DFT results

1. CaY2TeSe3 (Pm): GGA-PBEsol bulk modulus 42 GPa
2. TaP (I41md): GGA-PBE bulk modulus 205 GPa [experiment: bulk modulus 225 GPa (synchrotron XRD in a diamond anvil cell)]
3. NaLiTa2O6 (R3): SevenNet-0 (machine-learned potential) bulk modulus 70 GPa
4. Ag (Fm-3m): WC bulk modulus 122 GPa [experiment: bulk modulus 105 GPa (adiabatic)]
5. CrNi3 (P-6m2): SevenNet-l3i5 (machine-learned potential) bulk modulus 252 GPa
6. Mo3Al (Immm): PET-MAD-S 1.6 (machine-learned potential) bulk modulus 198 GPa
7. ordered MoSe1.4Te0.6 (Cm): PET-OMAD-S+D3(BJ) (machine-learned potential) bulk modulus 70 GPa
8. HfCoNiSi2 (P4/nmm): PET-OMat-S (machine-learned potential) bulk modulus 180 GPa
9. Y3GaO6 (R3): SevenNet-0 (machine-learned potential) bulk modulus 141 GPa
10. MnBiSbTe4 (R3m): PET-OMat-S+D3(BJ) (machine-learned potential) bulk modulus 38 GPa
11. ScInO3 (Pna21): MACE-MPA-0 (machine-learned potential) bulk modulus 163 GPa
12. Ga4Al4PNSb6 (I-42m): PET-OMAD-S (machine-learned potential) bulk modulus 58 GPa
13. Na3LiH4 (Pm-3m): GGA-PBEsol bulk modulus 27 GPa
14. KNa2Cl3 (Immm): r2SCAN+D3(BJ) bulk modulus 25 GPa
15. PtNiGeSi (Pmc21): GGA-PBEsol bulk modulus 172 GPa
16. ordered Sc0.25In0.25Al0.5N (R-3m): PET-MAD-S 1.6+D3(BJ) (machine-learned potential) bulk modulus 232 GPa
17. Co10AgPd3 (Pm): EAM (force field) bulk modulus 173 GPa
18. Sc5AlN6 (C2/m): PET-MAD-S 1.6+D3(BJ) (machine-learned potential) bulk modulus 213 GPa
19. YNiPt4 (Cmmm): PET-OMat-S (machine-learned potential) bulk modulus 176 GPa
20. In3P2As (Cm): PET-MAD-S 1.6+D3(BJ) (machine-learned potential) bulk modulus 64 GPa
21. Si2CO6 (C2): DFT-LDA bulk modulus 84 GPa
22. MgSnGeO5 (Amm2): SevenNet-0 (machine-learned potential) bulk modulus 144 GPa
23. InAlO3 (Cm): SevenNet-l3i5 (machine-learned potential) bulk modulus 158 GPa
24. W2MoCrN4 (Cm): SevenNet-l3i5 (machine-learned potential) bulk modulus 321 GPa